compound, symmetry, system, method, remark, total magnetic moment per atom [Bohr magnetons per atom], experimental value
Cu₃Nb₂O₈(010), No. 2, 14.4 Å slab, r2SCAN meta-GGA, not the ground state, 0.23, -
Mn₂ZnO₆(101̄1), No. 162, 11.9 Å slab, vdW-DF-cx, -, 0.44, -
NaSmTe2, R-3m, -, PBEsol+SOC, -, 1.27, -
MnCo3, P-6m2, "(11-20) surface, 3.7 Å film", DFT (PBEsol), "doubtful: the cells may differ in a second way, such as a distortion that only some of them made, so their differences needn't come from the stated change", 2.20, -
NiCu4, -, "(110) film, about 8 Å thick ({210} on the underlying cubic axes), with Ir for the outermost Cu", DFT (PBEsol), -, 0.27, -
Cr3CoTe8, C2/m, "sheet, 2 layers", HSE06 hybrid DFT, -, 0.69, -
PuRuB4, Cmmm, -, r2SCAN-L, not the ground state, 0.77, -
EuZn₂, No. 74, -, HSE06 hybrid DFT, -, 2.46, -
RuNi₃Cu₂(112̄0), No. 156, 5.1 Å slab, DFT (PBEsol), -, 0.33, -
CsFeI₂Br, No. 12, -, SCAN+rVV10, -, 0.80, -
FeCo₅(110), No. 123, 3.5 Å slab, DFT (PBEsol), -, 1.97, -
TiMnRhCo, F-43m, "(110) surface, 8.4 Å film", WC, -, 1.05, -
TaRhCoZn, F-43m, "(110) surface, 6.4 Å film", DFT (PBEsol), -, 0.00, -
Ti₆SnSb₂, -, "(101̄0) surface slab, ~12 Å thick, indexed on the ordered crystal's axes, outermost Ti replaced by Zr", DFT (PBEsol), "doubtful: the cells may be in different spin or electronic states, so their differences needn't come from the stated change", 0.17, -
PtNi₃, No. 166, -, r2SCAN meta-GGA, -, 0.65, Ni0.75Pt0.25 (alloy): saturation moment per atom 0.44 μB
Tb₂O₂Te(101), No. 139, 7.4 Å slab, DFT (PBEsol), -, 2.40, -
Fe₂GeO₅(001), No. 63, 14.2 Å slab, r2SCAN+rVV10, -, 1.09, -
Pt₃PdNi₄, No. 99, -, r2SCAN meta-GGA, -, 0.59, -
Mn₂TiSe₄(010), No. 8, 8.7 Å slab, DFT (PBEsol), -, 1.03, -
La₂Mn₂O₃Se₂(100), No. 139, 4.0 Å slab, HSE06 hybrid DFT, not the ground state, 1.11, -
Cr₂O₃, No. 71, -, TPSS, not the ground state, 1.20, -
Co₃Pt₅, No. 123, -, r2SCAN+SOC, -, 0.99, -
TiMn₂Ga₃, -, "(100) surface slab, thickness ≈ 8 Å, indexed as {110} in the underlying tetragonal cell", r2SCAN meta-GGA, doubtful, 0.97, -
CoCrAs2, Pmn21, "(100) surface, 6.9 Å film", r2SCAN meta-GGA, -, 0.93, -
Ir₂NiO₆(001), No. 136, 18.5 Å slab, DFT (PBEsol), doubtful, 0.23, -
UCoSn, No. 189, -, r2SCAN meta-GGA, doubtful, 0.70, saturation moment per atom 0.4033 μB
FeNi₄(100), No. 12, 7.1 Å slab, DFT (PBEsol), -, 1.07, -
MnFe2Al3, P4/mmm, "(101) surface, 5.4 Å film", PBEsol+SOC, -, 0.79, -
FeCoPt, P-6m2, -, SCAN+rVV10, -, 1.73, -
MnFe2Ge, Fm-3m, "(110) surface, 4.0 Å film", DFT (PBEsol), -, 2.01, -
La₂ZnCrO₆(112̄0), No. 148, 11.1 Å slab, HSEsol, -, 0.20, -
Co₂Ni₃Cu₂, No. 8, -, BLYP, -, 0.66, -